When ScPtP (F4̄3m) is calculated with r2SCAN meta-GGA, the hole conductivity effective mass (directional harmonic mean) is 0.114 m₀.

When ordered Mg₀.₂Cd₀.₈Te (I4̄m2) is calculated with optB88-vdW, the hole conductivity effective mass (directional harmonic mean) is 0.198 m₀.

When VNi₂Si₂ (I4/mmm) is calculated with PET-OMat-S (machine-learned potential), the E_f is -0.40 eV/atom.

Measurements on unstrained SiC (F-43m) find a volume of 10.35 Å³/atom (diffraction). We ran EDIP (force field) on 3C-SiC (F4̄3m) (biaxial ε_∥ = +1%, (111) plane) and found that its volume is 10.5 Å3/atom.

When Na₂TaBiO₆ (R3) is calculated with r2SCAN meta-GGA, the lowest zone-centre optic mode frequency (negative when imaginary) is 61.31 cm⁻¹.

We ran N12-SX on SiGe (Pmma) (at 1 GPa) and found that its theoretical E_g^dir is 1.282 eV.

We ran BEEF-vdW on HfZrCN (Pmn2₁) and found that its electronic DOS in a window of about ±0.2 eV centered on the Fermi energy is 0.238 states/eV per atom.

When Co2NiAl (P4/mmm) (at 12 GPa) is calculated with MACE-MPA-0 (machine-learned potential) (remark: doubtful: it relaxed to a cell whose proportions differ from the given one's by over 8%), the volume is 10.7 Å3/atom.